hybrid DFT (HSE06) run on Y4P3Sb in Cmmm finished: volume per atom = 24 Å3/atom
WC run on ordered CdS₀.₂₅Se₀.₅Te₀.₂₅ in P4̄m2, no. 115, at 6 gigapascals finished: volume per atom = 27 Å3/atom
DFT (r2SCAN) run on VHf2MoC4 in Pmmm finished: volume per atom = 11 Å3/atom
DFT-PBEsol run on HfNi₄Si₄Ta in Cmmm, no. 65, at 10 gigapascals finished: volume per atom = 12 Å3/atom
MACE-MPA-0 (machine-learned potential) run on Ca₄FeMnN₄ in Cm, no. 8 (remark: not the ground state) finished: volume per atom = 15 Å3/atom
MS0 run on MgHgTe2 in P-4m2 finished: volume per atom = 34 Å3/atom
SCAN+rVV10 run on Li₄P₂Sr in R3̄m, no. 166 (remark: doubtful: the cell isn't fully relaxed) finished: volume per atom = 18 Å3/atom
r²SCAN+D3(BJ)-ATM run on Ir₃Nb₂Pt₃ in Fmmm, no. 69 finished: volume per atom = 15 Å3/atom
DFT-PBEsol run on KMgSb in P4/nmm, no. 129 finished: volume per atom = 31 Å3/atom; vs observed: volume = 31.65 Å³/atom (diffraction)
hybrid DFT (HSE06) run on AgC₂Na in P4/mmm, no. 123 finished: volume per atom = 19 Å3/atom
DFT-PBEsol run on MgV2O6 in C2/m (remark: doubtful: the cells may differ in a second way, such as a distortion that only some of them made, so their differences needn't come from the stated change) finished: volume per atom = 13 Å3/atom; vs observed: volume = 11.28 Å³/atom (diffraction)
hybrid DFT (HSE06) run on GeSi₉Sn₂ in P3m1, no. 156 finished: volume per atom = 22 Å3/atom